PBEsol gives Co₄Ge [C2/c] (no spin) a mean atomic volume of 10.7 A^3/atom.
HSEsol+SOC gives SrNiIn [Pnma] an average DOS within approximately ±0.4 eV of the Fermi level of 0.495 states/eV per atom.
MACE-MPA-0 (machine-learned potential) gives K2Sn2O5 [C2/m] a bulk modulus of 43 GPa.
r²SCAN-L gives Al₄InN₇Sc₂ [R3m] a hole effective mass (harmonic mean over directions) of 0.778 m0.
PET-OMAD-S (machine-learned potential) gives Ag₅Sn₃ [C2/m] a G_VRH of 8.51 GPa, a Young's modulus (Voigt–Reuss–Hill average) of 24.59 GPa, a Poisson's ratio (Voigt–Reuss–Hill average) of 0.445, a longitudinal wave speed c_L in a polycrystal of 3.011 km/s, a speed of sound (shear waves, polycrystal) of 0.952 km/s and a Debye characteristic temperature from elastic data of 119.3 K.
CHGNet 0.3.0 (machine-learned potential) predicts that NpPd₂Si₂ [I4/mmm] (+1.2% biaxial strain in the (110) plane) (remark: not the ground state) has a total energy per atom referenced to zero strain of 1.907 meV/atom and an average in-plane stress (σ_xx + σ_yy)/2 (tensile > 0) of 1.444 GPa.
r²SCAN predicts that CrAg3 [Pm-3m] has an average DOS within approximately ±0.2 eV of the Fermi level of 0.280 states/eV per atom, an average Fermi velocity of 8.797 10⁵ m/s, a near-E_F spin polarization of -26.37 %, a G_VRH of 32.32 GPa, a Young's modulus (Voigt–Reuss–Hill average) of 87.38 GPa and a C11 of 122.5 GPa.
optB88-vdW+U predicts that AlCu₂Eu [R3̄m] has a calculated band gap E_g of 0.00 eV.
PBEsol gives IrLu₂Ru [Fm3̄m] an average DOS within approximately ±0.2 eV of the Fermi level of 0.433 states/eV per atom, an average Fermi velocity of 7.861 10⁵ m/s, a Poisson's ratio (Voigt–Reuss–Hill average) of 0.298, a longitudinal wave speed c_L in a polycrystal of 4.097 km/s, a speed of sound (shear waves, polycrystal) of 2.197 km/s and a Debye characteristic temperature from elastic data of 279.1 K.
LDA predicts that AlCoV [I4mm] has an average DOS within approximately ±0.2 eV of the Fermi level of 0.960 states/eV per atom and an average Fermi velocity of 2.023 10⁵ m/s.
revPBE0 gives Al₄As₄B₃Sb₃ [R3m] a calculated band gap E_g of 0.49 eV.
TM gives RhSr₂Zn [Amm2] (remark: doubtful: it includes the strain energy of another functional's geometry) an E − E(R3m) of 56.62 meV/atom.
r²SCAN+D3(BJ) gives PCl₅ (phosphorus(V) chloride) [P4/nmm] a mean atomic volume of 26.2 A^3/atom.
r²SCAN+D3(BJ) gives ordered GaTe₀.₃₇₅Se₀.₆₂₅ [P3m1] (+4.5% biaxial strain in the (0001) plane, other dimensions held) a total energy per atom referenced to zero strain of 34.49 meV/atom and an average in-plane stress (σ_xx + σ_yy)/2 (tensile > 0) of 4.238 GPa.
PBEsol gives Sr2AsI [R-3m] a hole effective mass (harmonic mean over directions) of 0.571 m0, a G_VRH of 18.08 GPa, a Young's modulus (Voigt–Reuss–Hill average) of 45.01 GPa, a C11 of 59.15 GPa and a C12 of 17.00 GPa.
PBEsol predicts that ordered GaP₀.₅As₀.₅ [P3̄m1] has a mean atomic volume of 17.8 A^3/atom.
r²SCAN gives ordered Sr₁.₅Ca₀.₅Au₃Ag [F222] (at 2 GPa) an average DOS within approximately ±0.4 eV of the Fermi level of 0.334 states/eV per atom.
PET-OMat-S (machine-learned potential) predicts that BiCaCu [P6₃mc] has a Debye characteristic temperature from elastic data of 228.8 K.
r²SCAN predicts that Ag2CuPO4 [P1] (+1.6% uniaxial strain along [001], other dimensions held) has an average electron effective mass of 0.92 m0.
PBEsol predicts that BaCa2Zn2CdSn [R3m] has a C33 of 33.84 GPa, a C44 of 19.37 GPa, a Poisson's ratio (Voigt–Reuss–Hill average) of 0.264, a longitudinal wave speed c_L in a polycrystal of 3.378 km/s, a speed of sound (shear waves, polycrystal) of 1.912 km/s and a Debye characteristic temperature from elastic data of 208.5 K.
PBEsol predicts that AuPTe [Cm] (+2.4% uniaxial strain along [010]) has a distance from gold to the furthest atom in its first coordination sphere of 3.111 Å and a strain averaged over the two transverse directions of -0.979 %.
HSEsol gives Br₆MgV [R3̄] (remark: doubtful: the run may have ended in a false, metastable or unconverged electronic or spin state) a calculated band gap E_g of 0.00 eV.
HSE06@PBE predicts that BiCaK [P4/nmm] has a calculated E_g^dir of 1.639 eV.
SevenNet-l3i5 (machine-learned potential) gives AlN₂Nb₃ [P6₃/mmc] a C44 of 97.09 GPa, a Poisson's ratio (Voigt–Reuss–Hill average) of 0.331, a longitudinal wave speed c_L in a polycrystal of 6.132 km/s, a speed of sound (shear waves, polycrystal) of 3.080 km/s and a Debye characteristic temperature from elastic data of 435.4 K.
MACE-MPA-0 (machine-learned potential) predicts that 8H-zinc monosulfide has a mean atomic volume of 20.2 A^3/atom. In experiments on it, the volume is 19.71 Å³/atom (8-layer polytype, diffraction).
PBEsol gives BaNb₂O₆ (barium metaniobate) [Pmma] (+2.4% biaxial strain in the (001) plane, other dimensions held) (remark: doubtful) a hole effective mass (harmonic mean over directions) of 2.916 m0.
r²SCAN predicts that ordered InGaSn₀.₅Ge₀.₅Te₃ [Amm2] has a heat of formation of -0.22 eV per atom.
MS0 predicts that RbNbO3 [P4mm] has a mean atomic volume of 16.6 A^3/atom. When RbNbO3 (P-1) is measured, the volume is 17.27 Å³/atom (diffraction).
r²SCAN predicts that Ag₂PdZn₂ [R3̄m] has a calculated band gap E_g of 0.00 eV.
PBEsol gives PS₂ScSe₂ [P1] (remark: without LO-TO splitting) a highest-frequency Γ mode without LO–TO splitting of 554 cm^-1.
HSE03+SOC gives Nb3W5 [Im-3m] an average DOS within approximately ±0.2 eV of the Fermi level of 0.413 states/eV per atom.
r²SCAN gives ordered Mg₀.₇₅Hg₀.₂₅S₀.₇₅Se₀.₂₅ [Amm2] an average electron effective mass of 0.21 m0.